zincblende mercuric telluride (110) surface, 11.8-Å-thick slab | DFT-PBEsol | theoretical energy band gap 0.32 eV [measured: bulk HgTe (F-43m): band gap = 0 eV (a semimetal, at an unstated temperature)]